First-principles data

compound  space group  functional  volume [Å³/atom]  measured
PbMnF4  Cmc21, no. 36  DFT (PBE)  15.7  -
UTiO5  C2/c, no. 15  r2SCAN+rVV10  12.9  -
CsTaS3  P212121  r2SCAN+rVV10  27.8  -
Ca2CoRuO5  Cc, no. 9  r2SCAN+U  12.7  -
NaCo4O8  I4/m  DFT (r2SCAN)  9.6  -
LiCoVF7  P-1, no. 2  r2SCAN+U  11.2  -
Co2GaGe2  P3m1  DFT (r2SCAN)  13.3  -
Sc3Hf3NiGa2  P-62m, no. 189  DFT (PBE)  19.9  -
Sc3GaN  Pm-3m, no. 221  DFT (PBE)  16.9  -
Cs2HgPdCl6  Fm-3m, no. 225  r2SCAN+rVV10  27.1  Cs2HgPdCl6 (I4/mmm): volume = 30.03 Å³/atom (diffraction)
Ta2SiTe4  P21/c, no. 14  DFT (r2SCAN)  27.4  -
FeTi2N3  P-3m1, no. 164  DFT (r2SCAN)  9.5  -